{"formula": "LaLi6Sc", "sg": "R-3m", "xc": "PBEsol", "density of states N(E) averaged over approximately EF ± 0.2 eV [states/eV per atom]": 1.280}
{"formula": "W3MoS4Se4", "sg": "Pm", "case": "+0.75% [010] uniaxial strain", "xc": "LDA", "computed smallest direct gap [eV]": 1.177}
{"formula": "Li4Ni3TeO8", "sg": "R-3m", "xc": "PBE+U", "a-axis lattice constant [Å]": 6.028, "length of lattice vector c [Å]": 14.53}
{"formula": "HgZnS2", "sg": "P3m1", "xc": "PBEsol", "Debye temperature from elastic constants [K]": 226.4}
{"formula": "ZnMnO2", "sg": "P4mm", "xc": "rev-vdW-DF2", "net spin moment [μB/atom]": 0.94}
{"formula": "Nb4Te3SSe4", "case": "sheet, +0.8% uniaxial strain along a shortest lattice vector", "xc": "LDA", "mean NN distance [Å]": 2.563, "out-of-plane distance between the outermost atoms [Å]": 3.545, "shortest Se–X distance (X in the first shell) [Å]": 2.553, "distance from selenium to the furthest atom in its first coordination sphere [Å]": 2.587, "lateral strain ε_lat (in-plane) [%]": -0.020}
{"formula": "Ag3Sn", "sg": "Pm-3m", "xc": "PBEsol", "density of states N(E) averaged over approximately EF ± 0.2 eV [states/eV per atom]": 0.296, "mean carrier speed at the Fermi energy [10⁵ m/s]": 11.75}
{"formula": "CuTe2I", "case": "two-dimensional (2D) nanosheet", "xc": "PBEsol", "electron affinity χ [eV]": 4.17}
{"formula": "GaAl2Sb2As", "sg": "P3m1", "xc": "PBE+D4", "formation energy [eV atom⁻¹]": -0.15}
{"formula": "γ-nickel", "xc": "PBE", "cell volume per atom [Å^3/atom]": 10.8, "lab value": "volume 10.94 Å³/atom (diffraction)"}
{"formula": "SrBiNO2", "sg": "I4/mcm", "case": "2.5 GPa", "xc": "r²SCAN", "computed bandgap energy [eV]": 0.00}
{"formula": "Si7Ge", "sg": "P-43m", "xc": "HSE06", "computed smallest direct gap [eV]": 0.983}